UCo4B (space group P6/mmm, No. 191) / LDA (remark: doubtful) / DOS within ~0.4 eV of EF: 1.297 states/eV per atom / spin polarization near the Fermi level: -23.74 % / largest atomic spin magnetic moment: 0.822 μB
Hf2Nb3CrN6 (space group P3m1, No. 156) / r2SCAN / calculated energy gap: 0.00 eV
HNiS2 (space group Pmn21, No. 31), lattice fixed to that of HRhS2 / r2SCAN+rVV10 / DOS within ~0.2 eV of EF: 0.362 states/eV per atom
Mg8SSe7 (space group P3m1, No. 156), (0001) biaxial strain, ε = -3% / HSE06 / calculated minimum direct band gap: 3.663 eV / directionally averaged hole effective mass (harmonic mean): 0.712 m_e / E_strained − E_unstrained: 13.14 meV per atom / average in-plane stress (tensile positive): -2.792 GPa
YInCl6 (space group C2/c, No. 15) / r2SCAN+rVV10 / E_f: -2.05 eV atom⁻¹
AuGaCl4 (space group I-4, No. 82) / PBEsol (remark: without LO-TO splitting) / highest-frequency Γ mode without LO–TO splitting: 369 cm^-1
Rh2CuAl3 (space group P4/mmm, No. 123) / vdW-DF3-opt1 / V/N: 13.1 Å³ per atom
MnNi6 (space group R-3m) / PBEsol / total magnetic moment per atom: 0.43 μ_B/atom
WSBr4 (space group P-1, No. 2), at a pressure of 1 GPa / HSE06+D3 (remark: doubtful) / directionally averaged hole effective mass (harmonic mean): 1.634 m_e
C10H6N2O4 (space group P-1, No. 2), at a pressure of 1.5 GPa / optPBE-vdW / V/N: 9.4 Å³ per atom [expt.: C10H6N2O4 (P-1) at ambient pressure: volume 10.78 Å³/atom (diffraction)]
Mn4GaGe3 (space group R3, No. 146) / r2SCAN / E_f: -0.09 eV atom⁻¹
Cd2Zn3Se5 (space group I-4m2, No. 119), (001) biaxial strain, ε = +1.2% / r2SCAN+D3(BJ) / V/N: 24.8 Å³ per atom
FeZn3O4 (space group Amm2, No. 38), moments aligned ↑↑↓ / HSE06 / largest atomic spin magnetic moment: 3.596 μB
HfZrO2Se2 (space group Pmm2, No. 25), at a pressure of 6 GPa / PBEsol (remark: doubtful) / mean electronic dielectric constant ε∞: 10.97 / directionally averaged long-wavelength refractive index: 3.313
MgRh4Al3 (space group I41/amd, No. 141) / PET-MAD-S 1.6 (machine-learned potential) / K0: 167 GPa
Ga3Al4N3As4 (space group Imm2, No. 44) / OFR2 / calculated energy gap: 0.00 eV